| Crystal | Space group | System | expt. | Functional | Remark | Result |
|---|---|---|---|---|---|---|
| ordered VCl1.5Br1.5 | - | chlorine-site sulfur (S_{Cl}) in a sheet, dopant: S, 8.33% | - | HSE06 hybrid DFT | doubtful: the cells may differ in a second way, such as a distortion that only some of them made, so their differences needn't come from the stated change | electron affinity 5.52 eV |
| ordered MoS0.25Se1.75 | Cm, No. 8 | two-dimensional crystal, 1L nanosheet | - | GGA-PBEsol | doubtful | ionization potential 5.39 eV |
| epsilon-GaTe | P-6m2 | sheet, 1 layer | - | rev-vdW-DF2 | - | electron affinity 4.05 eV |
| beta-Ga2O3 | C2/m, No. 12 | (100) slab, 6.1 Å thick | - | MACE-MPA-0 (machine-learned potential) | - | surface energy 0.39 J/m2 |
| Au3Ti | I4/mmm, No. 139 | (100) slab, 4.3 Å thick | - | GGA-PBEsol | - | density of states within about 0.2 eV of the Fermi level 0.930 states/eV per atom; spin polarisation near the Fermi level 31.61 %; largest spin moment on one atom 0.543 μB |
| AsKSn | P6_3mc, No. 186 | tin-site gallium (GaSn), substitution level 1/8 | - | GGA-PBEsol | doubtful | net spin moment of the cell 0.114 μB; largest spin moment on one atom 0.020 μB |
| GeSb2SeTe3 | R3m, No. 160 | two-dimensional crystal, 1L nanosheet | - | rev-vdW-DF2 | - | mean distance to the nearest neighbour 2.947 Å; height between the outermost atoms 10.87 Å; lattice constant a 4.181 Å |
| zinc-blende TeZn | - | (110) slab, 17.5 Å thick | TeZn (F-43m): electron affinity 3.5 eV (approximate value) | GGA-PBE | - | electron affinity 3.76 eV |
| ordered W0.5Mo0.5S1.5Te0.5 | P3m1, No. 156 | - | - | GGA-PBE | - | computed widest gap near the Fermi level 0.249 eV; computed gap between filled and empty levels 0.249 eV |
| MgZn3I8 | P-3m1 | - | - | DFT-LDA | - | volume 29.2 Å³/atom |
| Mo6W | C2/m, No. 12 | (001) slab, 15.7 Å thick | - | GGA-PBE | - | density of states within about 0.2 eV of the Fermi level 0.793 states/eV per atom |
| Al4P2AsSb | R3m | (11-20) surface, 4.1 Å film | - | r2SCAN meta-GGA | - | surface energy 0.62 J/m2 |
| NbO4Ti | I-4m2, No. 119 | (100) slab, 5.9 Å thick | - | GGA-PBEsol | - | density of states within about 0.2 eV of the Fermi level 0.350 states/eV per atom; spin polarisation near the Fermi level 11.77 %; largest spin moment on one atom 0.056 μB |
| InTl | R-3m, No. 166 | - | - | revPBE | - | formation energy 0.03 eV/atom |
| ordered TiSi0.5Ge0.5O4 | Immm, No. 71 | - | - | r2SCAN meta-GGA | - | mean electronic relative permittivity 5.263; long-wavelength refractive index (mean over directions) 2.294 |
| Mo3ReS7Te | P3m1, No. 156 | neutral sulfur-site vacancy (VS) (site 6 of 7), 36 atoms per supercell, pure elements as reference | - | PET-MAD-S 1.6 (machine-learned potential) | doubtful: it includes the strain energy of another functional's geometry | formation energy 2.67 eV |
| ordered Hf0.125Zr0.875C | C2/m, No. 12 | - | - | GGA-PBEsol | - | volume 12.7 Å³/atom |
| BiCl4Tl | Cmmm, No. 65 | (010) slab, 15.2 Å thick | - | GGA-PBEsol | - | mean distance to the nearest neighbour 2.761 Å; distance between the film's outermost nuclei 13.68 Å; shortest distance between two atoms 2.647 Å |
| t-O2Zr | - | (100) slab, 7.2 Å thick | O2Zr (tetragonal, P42/nmc): smallest direct gap 5.87 eV (film, nanostructure, 5 nm layers in Al2O3 nanolaminate, Al2O3 absorption subtracted, optical transmission and reflection) | GGA-PBE | - | computed smallest direct gap 3.584 eV |
| low cristobalite (O2Si) | - | - | volume 14.27 Å³/atom (diffraction) | BKS (force field) | - | volume 13.2 Å³/atom |
| AsBeLi | P4/nmm, No. 129 | (100) slab, 11.2 Å thick | - | HSE06 hybrid DFT | - | computed band gap 1.84 eV |
| WO2 | R3m | sheet, 2 layers | - | PBE+D3(BJ) | - | ionization potential 6.22 eV |
| W4S5Se3 | P3m1 | Mo substituting for W (site 2 of 4), 1 in 12 | - | DFT-LDA | - | computed widest gap near the Fermi level 0.462 eV; computed gap between filled and empty levels 0.462 eV |
| fct CoPt | - | (110) slab, 7.5 Å thick | - | GGA-PBEsol | - | surface energy 2.58 J/m2 |
| Fe3NiPdPt | Pm, No. 6 | - | - | GGA-PBEsol | - | magnetic moment 1.63 μB/atom |
| alpha-GeSe | Pnma, No. 62 | two-dimensional crystal, 1L nanosheet | GeSe (Pnma): band gap 1.26 eV (nanostructure, 4 layers, diffuse reflectance) | rev-vdW-DF2 | - | computed band gap 1.14 eV |
| TaHfC2 | P-6m2 | - | - | GGA-PBE | - | lattice constant a 3.776 Å; lattice constant c 4.510 Å |
| AsB3Sb2 | Imm2, No. 44 | (100) slab, 5.4 Å thick | - | DFT-LDA | - | work function 5.40 eV |
| Ni2V | - | (001) thin film, approx. thickness 8 Å, Ag instead of the outermost Ni | - | DFT-LDA | - | density of states within about 0.2 eV of the Fermi level 0.864 states/eV per atom |
| LuMg3 | - | (111) thin film, slab thickness of about 10 Å | - | DFT-LDA | - | lattice constant a 6.384 Å; mean distance to the nearest neighbour 3.100 Å; height between the outermost atoms 7.900 Å |
| rock-salt ZnO | Fm-3m | (110) surface, 6.0 Å film | ZnO (P63mc): ionisation energy 7.82 eV (photoemission threshold) | GGA-PBE | - | ionization potential 5.19 eV |
| TaNbV2O10 | P1 | - | - | GGA-PBEsol | - | electron effective mass 1.28 m_e |